DFT results

We ran SevenNet-0 (machine-learned potential) on GaIn$_4$As$_5$ [#44] and found that its polycrystalline shear modulus in the Voigt-Reuss-Hill approximation is 18.50 GPa, its VRH Young's modulus is 48.60 GPa, its Poisson's ratio (Voigt–Reuss–Hill average) is 0.313, its hardness (Vickers, empirical estimate) is 2.794 GPa, its v$_L$ (polycrystal) is 3.591 km s⁻¹ and its polycrystalline transverse sound velocity is 1.872 km s⁻¹. When Nb$_8$C$_5$N [#65] is calculated with PET-OMAD-S (machine-learned potential), the polycrystalline shear modulus in the Voigt-Reuss-Hill approximation is 134.5 GPa, the VRH Young's modulus is 341.2 GPa, the maximum phonon frequency at Γ (simulation cell) is 741.0 cm-1, the ΔE$_{mix}$ vs. I4/mmm Nb$_4$N$_3$ and I4/mmm Nb$_4$C$_3$ is 1.335 meV per atom, the Poisson's ratio (Voigt–Reuss–Hill average) is 0.269 and the v$_L$ (polycrystal) is 7.321 km s⁻¹. When Zn$_2$Mg$_3$O$_5$ [#12] is calculated with rigid-ion Morse (force field), the polycrystalline shear modulus in the Voigt-Reuss-Hill approximation is 105.4 GPa, the VRH Young's modulus is 263.8 GPa, the Poisson's ratio (Voigt–Reuss–Hill average) is 0.251, the v$_L$ (polycrystal) is 7.926 km s⁻¹, the polycrystalline transverse sound velocity is 4.571 km s⁻¹ and the Debye temperature from elastic constants is 717.6 K. When InGaSc2O6 [R3] is calculated with MACE-MPA-0 (machine-learned potential), the polycrystalline shear modulus in the Voigt-Reuss-Hill approximation is 70.91 GPa, the VRH Young's modulus is 185.6 GPa, the second-order elastic constant C$_{11}$ is 281.4 GPa, the second-order elastic constant C$_{12}$ is 132.0 GPa, the second-order elastic constant C$_{13}$ is 101.1 GPa and the second-order elastic constant C$_{33}$ is 237.8 GPa. We ran DFT (PBEsol) on Ga$_2$InSb$_3$ [#44] (remark: doubtful) and found that its polycrystalline shear modulus in the Voigt-Reuss-Hill approximation is 25.21 GPa, its VRH Young's modulus is 64.44 GPa, its Poisson's ratio (Voigt–Reuss–Hill average) is 0.278, its hardness (Vickers, empirical estimate) is 3.807 GPa, its v$_L$ (polycrystal) is 3.818 km s⁻¹ and its polycrystalline transverse sound velocity is 2.117 km s⁻¹. We ran MACE-MPA-0 (machine-learned potential) on Co$_4$SrBa$_3$O$_{12}$ [#6] and found that its polycrystalline shear modulus in the Voigt-Reuss-Hill approximation is 25.15 GPa, its VRH Young's modulus is 67.58 GPa and its Poisson's ratio (Voigt–Reuss–Hill average) is 0.343. We ran PET-OMat-S+D3(BJ) (machine-learned potential) on Sb$_4$Se$_3$Te$_2$S [#6] and found that its polycrystalline shear modulus in the Voigt-Reuss-Hill approximation is 18.17 GPa, its VRH Young's modulus is 46.51 GPa, its maximum phonon frequency at Γ (simulation cell) is 221.8 cm-1, its ΔE$_{mix}$ vs. P2/m Sb$_4$Se$_3$Te$_3$ and P2/m Sb$_4$Se$_3$S$_3$ is 18.22 meV per atom and its Poisson's ratio (Voigt–Reuss–Hill average) is 0.280. We ran PET-OMat-S (machine-learned potential) on VCoSi [F-43m] and found that its polycrystalline shear modulus in the Voigt-Reuss-Hill approximation is 95.72 GPa, its VRH Young's modulus is 245.9 GPa, its second-order elastic constant C$_{11}$ is 315.0 GPa, its second-order elastic constant C$_{12}$ is 128.0 GPa, its second-order elastic constant C$_{44}$ is 97.23 GPa and its Poisson's ratio (Voigt–Reuss–Hill average) is 0.285. When Sn2SiGeO8 [Immm] is calculated with rigid-ion Morse (force field), the polycrystalline shear modulus in the Voigt-Reuss-Hill approximation is 129.4 GPa, the VRH Young's modulus is 331.8 GPa, the maximum phonon frequency at Γ (simulation cell) is 939.5 cm-1 and the ΔE$_{mix}$ vs. Cmmm SnSiO$_4$ and Cmmm SnGeO$_4$ is 7.380 meV per atom. When YScN2 [Pmmn] is calculated with PET-MAD-S 1.6 (machine-learned potential), the polycrystalline shear modulus in the Voigt-Reuss-Hill approximation is 133.8 GPa, the VRH Young's modulus is 315.1 GPa, the Poisson's ratio (Voigt–Reuss–Hill average) is 0.178, the v$_L$ (polycrystal) is 8.140 km s⁻¹, the polycrystalline transverse sound velocity is 5.095 km s⁻¹ and the Debye temperature from elastic constants is 709.8 K. When TiHfCSi [#26] is calculated with PET-MAD-S 1.6 (machine-learned potential), the polycrystalline shear modulus in the Voigt-Reuss-Hill approximation is 116.3 GPa, the VRH Young's modulus is 287.6 GPa, the Poisson's ratio (Voigt–Reuss–Hill average) is 0.236, the v$_L$ (polycrystal) is 6.307 km s⁻¹, the polycrystalline transverse sound velocity is 3.708 km s⁻¹ and the Debye temperature from elastic constants is 519.4 K. When Mo$_2$W$_2$S$_7$Se [#6] is calculated with PET-OMAD-S+D3(BJ) (machine-learned potential), the polycrystalline shear modulus in the Voigt-Reuss-Hill approximation is 52.44 GPa, the VRH Young's modulus is 129.0 GPa and the Poisson's ratio (Voigt–Reuss–Hill average) is 0.230. We ran PET-OMat-S (machine-learned potential) on Ag$_3$NaI$_4$ [#215] and found that its polycrystalline shear modulus in the Voigt-Reuss-Hill approximation is 4.18 GPa, its VRH Young's modulus is 11.76 GPa, its maximum phonon frequency at Γ (simulation cell) is 148.7 cm-1 and its ΔE$_{mix}$ vs. F-43m AgI and F-43m NaI is 3.810 meV per atom. We ran rigid-ion Morse (force field) on AlScO$_3$ [#161] and found that its polycrystalline shear modulus in the Voigt-Reuss-Hill approximation is 106.2 GPa, its VRH Young's modulus is 272.9 GPa, its second-order elastic constant C$_{11}$ is 408.2 GPa, its second-order elastic constant C$_{12}$ is 170.7 GPa, its second-order elastic constant C$_{13}$ is 119.5 GPa and its second-order elastic constant C$_{33}$ is 302.4 GPa. In the lab, AlScO3 (perovskite, Pnma) shows a shear modulus of 140 GPa (isotropic aggregate value). We ran MACE-MPA-0 (machine-learned potential) on PtFeGeSi [#4] and found that its polycrystalline shear modulus in the Voigt-Reuss-Hill approximation is 38.66 GPa, its VRH Young's modulus is 104.0 GPa, its Poisson's ratio (Voigt–Reuss–Hill average) is 0.345, its v$_L$ (polycrystal) is 3.958 km s⁻¹, its polycrystalline transverse sound velocity is 1.925 km s⁻¹ and its Debye temperature from elastic constants is 267.2 K. We ran MACE-MPA-0 (machine-learned potential) on CoIrGa6 [Pmn21] and found that its polycrystalline shear modulus in the Voigt-Reuss-Hill approximation is 50.55 GPa, its VRH Young's modulus is 130.8 GPa, its maximum phonon frequency at Γ (simulation cell) is 276.0 cm-1, its ΔE$_{mix}$ vs. P42/mnm IrGa$_3$ and P42/mnm CoGa$_3$ is -3.686 meV per atom, its Poisson's ratio (Voigt–Reuss–Hill average) is 0.294 and its v$_L$ (polycrystal) is 4.577 km s⁻¹. When AlB$_3$Sb$_2$As$_2$ [#6] is calculated with MACE-MPA-0 (machine-learned potential), the polycrystalline shear modulus in the Voigt-Reuss-Hill approximation is 36.18 GPa, the VRH Young's modulus is 95.33 GPa, the maximum phonon frequency at Γ (simulation cell) is 486.0 cm-1, the ΔE$_{mix}$ vs. R3m B$_2$SbAs and R3m Al$_2$SbAs is 152.1 meV per atom, the Poisson's ratio (Voigt–Reuss–Hill average) is 0.317 and the hardness (Vickers, empirical estimate) is 5.463 GPa. We ran MACE-MPA-0 (machine-learned potential) on PtPd$_3$Ge$_2$Si$_2$ [#6] and found that its polycrystalline shear modulus in the Voigt-Reuss-Hill approximation is 49.41 GPa, its VRH Young's modulus is 131.8 GPa, its maximum phonon frequency at Γ (simulation cell) is 314.9 cm-1, its ΔE$_{mix}$ vs. Pmn21 Pd$_2$GeSi and Pmn21 Pt$_2$GeSi is -1.649 meV per atom, its Poisson's ratio (Voigt–Reuss–Hill average) is 0.334 and its v$_L$ (polycrystal) is 4.567 km s⁻¹. When Al$_{12}$Mo$_2$NbTa [#47] is calculated with MACE-MPA-0 (machine-learned potential), the polycrystalline shear modulus in the Voigt-Reuss-Hill approximation is 100.6 GPa, the VRH Young's modulus is 249.2 GPa and the Poisson's ratio (Voigt–Reuss–Hill average) is 0.238. When ScSbTe3 [P2/m] is calculated with MACE-MPA-0+D3(BJ) (machine-learned potential), the polycrystalline shear modulus in the Voigt-Reuss-Hill approximation is 17.74 GPa, the VRH Young's modulus is 44.02 GPa and the maximum phonon frequency at Γ (simulation cell) is 209.8 cm-1. We ran r2SCAN+rVV10 on LiBiO3 [R-3] and found that its polycrystalline shear modulus in the Voigt-Reuss-Hill approximation is 25.82 GPa, its VRH Young's modulus is 69.46 GPa, its second-order elastic constant C$_{11}$ is 182.0 GPa, its second-order elastic constant C$_{12}$ is 87.86 GPa, its second-order elastic constant C$_{13}$ is 22.84 GPa and its second-order elastic constant C$_{33}$ is 98.90 GPa. We ran SevenNet-l3i5 (machine-learned potential) on Bi$_2$Ba$_2$O$_2$Se$_3$ [#12] and found that its polycrystalline shear modulus in the Voigt-Reuss-Hill approximation is 15.82 GPa, its VRH Young's modulus is 40.06 GPa, its Poisson's ratio (Voigt–Reuss–Hill average) is 0.267, its v$_L$ (polycrystal) is 2.776 km s⁻¹, its polycrystalline transverse sound velocity is 1.566 km s⁻¹ and its Debye temperature from elastic constants is 171.8 K. When InSb is calculated with PBE+D4 (remark: doubtful), the polycrystalline shear modulus in the Voigt-Reuss-Hill approximation is 16.52 GPa, the VRH Young's modulus is 43.79 GPa, the second-order elastic constant C$_{11}$ is 56.49 GPa, the second-order elastic constant C$_{12}$ is 34.55 GPa, the second-order elastic constant C$_{44}$ is 21.72 GPa and the Poisson's ratio (Voigt–Reuss–Hill average) is 0.326. In experiments on it, the shear modulus is 22.1 GPa (isotropic average of measured elastic constants), the Young's modulus is 61.9 GPa (zincblende, isotropic polycrystal average), the C11 is 67.2 GPa (single crystal, 298 K, adiabatic), the C12 is 37.88 GPa (sphalerite, single crystal, extrapolated to 0 K), the C44 is 30.2 GPa (cubic ZnS structure) and the Poisson's ratio is 0.27 (sphalerite). When Sn$_2$CaSrO$_6$ [#225] is calculated with DFT (PBE), the polycrystalline shear modulus in the Voigt-Reuss-Hill approximation is 86.15 GPa, the VRH Young's modulus is 215.7 GPa, the maximum phonon frequency at Γ (simulation cell) is 798.4 cm-1, the Poisson's ratio (Voigt–Reuss–Hill average) is 0.252, the v$_L$ (polycrystal) is 6.810 km s⁻¹ and the polycrystalline transverse sound velocity is 3.923 km s⁻¹. When K4Na2Al2As3P [Cm] is calculated with PET-OMat-S (machine-learned potential), the polycrystalline shear modulus in the Voigt-Reuss-Hill approximation is 14.78 GPa, the VRH Young's modulus is 36.13 GPa, the maximum phonon frequency at Γ (simulation cell) is 352.8 cm-1, the ΔE$_{mix}$ vs. Ibam K$_2$NaAlAs$_2$ and Ibam K$_2$NaAlP$_2$ is 0.671 meV per atom, the Poisson's ratio (Voigt–Reuss–Hill average) is 0.222 and the v$_L$ (polycrystal) is 4.006 km s⁻¹. When NbTaLi$_2$O$_6$ [#146] is calculated with DFT (PBE), the polycrystalline shear modulus in the Voigt-Reuss-Hill approximation is 70.18 GPa, the VRH Young's modulus is 174.4 GPa, the ΔE$_{mix}$ vs. R3c LiNbO$_3$ and R3c LiTaO$_3$ is 2.444 meV per atom, the Poisson's ratio (Voigt–Reuss–Hill average) is 0.243, the v$_L$ (polycrystal) is 5.928 km s⁻¹ and the polycrystalline transverse sound velocity is 3.455 km s⁻¹. We ran DFT (PBEsol) on Na3Li3Cl4Br2 [C2/m] and found that its polycrystalline shear modulus in the Voigt-Reuss-Hill approximation is 16.30 GPa, its VRH Young's modulus is 40.83 GPa, its maximum phonon frequency at Γ (simulation cell) is 360.1 cm-1, its Poisson's ratio (Voigt–Reuss–Hill average) is 0.253, its v$_L$ (polycrystal) is 4.315 km s⁻¹ and its polycrystalline transverse sound velocity is 2.483 km s⁻¹. When SnMg$_4$SiO$_8$ [#216] is calculated with DFT (r2SCAN), the polycrystalline shear modulus in the Voigt-Reuss-Hill approximation is 88.78 GPa, the VRH Young's modulus is 226.7 GPa, the maximum phonon frequency at Γ (simulation cell) is 799.2 cm-1, the ΔE$_{mix}$ vs. Fd-3m Mg$_2$SnO$_4$ and Fd-3m Mg$_2$SiO$_4$ is 32.72 meV per atom, the Poisson's ratio (Voigt–Reuss–Hill average) is 0.277 and the v$_L$ (polycrystal) is 8.205 km s⁻¹. We ran MACE-MPA-0 (machine-learned potential) on TaYO$_4$ [#4] and found that its polycrystalline shear modulus in the Voigt-Reuss-Hill approximation is 76.66 GPa, its VRH Young's modulus is 197.9 GPa and its maximum phonon frequency at Γ (simulation cell) is 761.4 cm-1. Experiment gives TaYO4 (P2/c) a Young's modulus of 182 GPa (film, nanoindentation). When Li$_4$Ag$_3$NaS$_4$ [#215] is calculated with PET-OMAD-S (machine-learned potential), the polycrystalline shear modulus in the Voigt-Reuss-Hill approximation is 16.95 GPa, the VRH Young's modulus is 45.80 GPa, the maximum phonon frequency at Γ (simulation cell) is 330.6 cm-1, the ΔE$_{mix}$ vs. F-43m NaLiS and F-43m AgLiS is 3.965 meV per atom, the Poisson's ratio (Voigt–Reuss–Hill average) is 0.351 and the v$_L$ (polycrystal) is 4.324 km s⁻¹. When Ge$_7$C [#8] is calculated with PET-OMat-S (machine-learned potential), the polycrystalline shear modulus in the Voigt-Reuss-Hill approximation is 48.40 GPa and the VRH Young's modulus is 117.3 GPa. We ran r2SCAN+rVV10 on cubic ZrO2 [Fm-3m] and found that its polycrystalline shear modulus in the Voigt-Reuss-Hill approximation is 117.6 GPa, its VRH Young's modulus is 306.9 GPa, its Poisson's ratio (Voigt–Reuss–Hill average) is 0.304, its v$_L$ (polycrystal) is 8.194 km s⁻¹, its polycrystalline transverse sound velocity is 4.344 km s⁻¹ and its Debye temperature from elastic constants is 651.1 K. As measured, it has a Young's modulus of 200 GPa (cubic, ceramic, 293 K) and a Poisson's ratio of 0.32 (cubic). As measured, ZrO2 (monoclinic, P21/c) has a shear modulus of 97 GPa (polycrystal, extrapolated to zero porosity). As measured, ZrO2 (phase not stated) has a longitudinal speed of sound of 7.02 km/s (ceramic, sample density 5.70 g/cm3) and a transverse speed of sound of 3660 m/s (ceramic, sample density 5.70 g/cm3).